NaGaS₂ (space group I4̄2d, #122), on the lattice of AgGaS2 | DFT-HSE06 | theoretical smallest direct gap 4.351 eV
WRuSiGe3 (space group Cm) | PET-OMAD-S (machine-learned potential) | enthalpy of formation -0.10 eV atom⁻¹
ordered Sn₀.₂₅Ge₀.₇₅ (space group Cmcm, #63) | DFT-r2SCAN | unit-cell edge length a 8.356 Å | unit cell dimension b 11.84 Å | c-axis lattice parameter 4.169 Å | D_calc 5.422 g/cm^3 | average nearest-neighbour interatomic distance 2.499 Å
CsBrF6 (space group R-3m), +0.75% biaxial strain in the (11-20) plane | DFT-PBEsol (remark: without LO-TO splitting) | highest Γ-point phonon frequency 554 cm⁻¹ [measured: unstrained CsBrF6 (R-3): highest zone-centre phonon 562 cm⁻¹ (powder, Raman)]
ScCd2 (space group P6/mmm) | DFT-PBEsol (remark: without LO-TO splitting) | highest Γ-point phonon frequency 171 cm⁻¹
Pb5ZnS3Se3 (space group R3) | DFT-r2SCAN | theoretical smallest direct gap 1.708 eV
BaIn₂ (space group Imma, #74) | DFT-PBEsol | isotropically averaged Drude plasma energy 2.451 eV | direction-averaged resistivity scaling figure of merit (ρ0λ) 50.20 10⁻¹⁶ Ω m²
NiPt (space group R3̄m, #166), +0.75% biaxial strain in the (10-10) plane | DFT-PBEsol | D(E) averaged from about 0.2 eV below to about 0.2 eV above EF 1.488 states/eV per atom | Fermi velocity averaged over the Fermi surface 3.323 10⁵ m/s | spin polarization ratio near the Fermi energy -64.82 % | highest spin magnetic moment among all atomic sites 0.772 μ_B | E(ε) − E(0) 1.911 meV per atom | half-trace of the in-plane stress tensor (compression negative) 3.043 GPa [measured: unstrained Ni0.5Pt0.5 (alloy, Fm-3m): ordered moment 0.28 μB (for Ni, magnetic diffuse neutron scattering)]
In₂GaP₃ (space group I4̄m2, #119), at 4 GPa | DFT-r2SCAN | softest optical mode frequency at q = 0 (negative if unstable) 63.78 cm⁻¹ | directionally averaged lattice thermal conductivity κL at room temperature 42.52 W/m-K | phonon thermal conductivity perpendicular to the c-axis at room temperature 46.98 W/m-K | κl,avg (300 K, no isotope scattering) 43.60 W/m-K
BSiAsN₄ (space group R3, #146) | DFT-HSE06 | theoretical energy gap 5.44 eV
Ta₂O₅ (space group Cmmm, #65), +4.5% shear strain between [001] and [100] | DSH | theoretical smallest direct gap 5.162 eV [measured: unstrained Ta2O5 (Amm2): band gap 4.0 eV (powder, diffuse reflectance)]
ordered Co₂NiAl₀.₅In₂.₅ (space group I4/mmm, #139) | HISS | D(E) averaged from about 0.4 eV below to about 0.4 eV above EF 0.190 states/eV per atom